Simulation summary

* scheelite-type CaMoO$_{4}$, Al$_\text{Mo}$, 12.5% Al substitution: HSE calculated width of the largest electronic gap close to E$_{F}$ 2.233 eV, calculated energy of the lowest unoccupied state relative to the highest occupied state 1.076 eV, net spin magnetisation per cell 3 μB, largest on-site spin moment 0.620 μB [experiment: undoped CaMoO4 (tetragonal scheelite, I41/a): band gap = 3.79 eV (powder, UV-vis diffuse reflectance)]
* VRhSb [F$\bar{4}$3m], (110) surface plane, 8.5 Å thick layer: r²SCAN magnetic moment per atom 0.35 μB/atom
* Ag$_{2}$PO$_{4}$ [I4/mmm], neutral H$_\text{i}$, 28-atom host supercell: GGA-PBEsol average DOS within approximately ±0.4 eV of the Fermi level 0.355 states/eV per atom
* La$_{3}$Bi$_{2}$Se, (10-10) film, roughly 12 angstroms thick, using the ordered phase's crystallographic axes, outermost bismuth atoms replaced by antimony: HSE work function Φ 3.04 eV
* KTlCl$_{4}$ [I4$_{1}$/a]: PBEsol0 calculated bandgap 4.38 eV
* Fe$_{2}$CoNi$_{3}$ [Cmmm], neutral C$_\text{i}$, 36 atoms per supercell, pure elements as reference: PET-OMat-S (machine-learned potential) formation enthalpy 0.84 eV
* FeRuPd6Ni4 [C2/m]: HSE12 calculated bandgap 0.00 eV
* SrBi$_{2}$TiO$_{6}$ [R3]: SevenNet-l3i5 (machine-learned potential) G$_{VRH}$ 20.81 GPa, Hill Young's modulus E$_{H}$ 56.96 GPa, single-crystal elastic constant C11 139.6 GPa, single-crystal elastic constant C12 108.5 GPa, single-crystal elastic constant C13 35.12 GPa, single-crystal elastic constant C33 79.10 GPa
* ZrCo$_{4}$Au [F$\bar{4}$3m], Al$_\text{Co}$, 1/16 substitution: HSE average DOS within approximately ±0.4 eV of the Fermi level 0.305 states/eV per atom, spin polarization near E$_{F}$ 4.06 %, largest on-site spin moment 2.096 μB
* Ba$_{2}$CuO$_{4}$ [I4/mmm], Co$_\text{Cu}$, 1/5 substitution: r²SCAN ΔE$_{sub}$ -2.19 eV
* SnSi5C6 [Pmm2]: r²SCAN lattice parameter along the a axis 3.153 angstrom, unit-cell edge length b 9.506 angstrom, cell parameter along the c axis 4.464 angstrom
* 211 MAX phase Nb$_{2}$AlC, Ca$_\text{Nb}$, 6.25% Ca substitution: r2SCAN+SOC average DOS within approximately ±0.4 eV of the Fermi level 0.340 states/eV per atom
* CsInVCl$_{6}$ [P312], neutral Va$_\text{Cl}$, 27-atom host supercell: GGA-PBEsol (remark: not the ground state) calculated energy of the lowest unoccupied state relative to the highest occupied state 0.042 eV
* L12 ZrPt$_{3}$: r²SCAN E$_{form}$ -1.11 eV atom⁻¹ [experiment: ZrPt3 (P63/mmc): formation enthalpy = -552 kJ/mol (298 K)]
* Al$_{3}$P$_{2}$Sb [Imm2], neutral V$_\text{P}$, 54-atom host supercell: HSE (remark: doubtful) net spin magnetisation per cell 1 μB
* EuIrAl4Si2 [P4/mmm]: r²SCAN average DOS within approximately ±0.4 eV of the Fermi level 0.446 states/eV per atom, spin polarization near E$_{F}$ 49.22 %, largest on-site spin moment 6.825 μB